First-principles data

When Hf$_5$Te$_4$ [I4/m] is calculated with r2SCAN+rVV10, the share of sunlight that a flat surface absorbs is 49 %, the plasmonic quality −ε1/ε2 at 633 nm is 0.04, the reflectance at 633 nm is 49 %, the transmittance of daylight through a film 10 nm thick is 36 % and the contrast of the reflectance between polarisations at 633 nm is 15 points.
We ran GW (G0W0@r2SCAN) on ZrCuSiAs-type LaZnAsO [P4/nmm] and found that its calculated band gap is 1.61 eV. Measurements on it find a band gap of 1.5 eV (tetragonal ZrCuSiAs-type, quoted from earlier work).
When HgVO$_3$ [C2/m] is calculated with r2SCAN+rVV10, the energy of formation is -1.89 eV/atom.
When CrOBr [Pmmn] is calculated with r2SCAN+rVV10 (remark: the magnetic order is undecided), the largest atomic moment is 2.44 μB, the magnetisation is 0.67 T and the lead of parallel spins over the best other order is 0.0 meV per magnetic atom.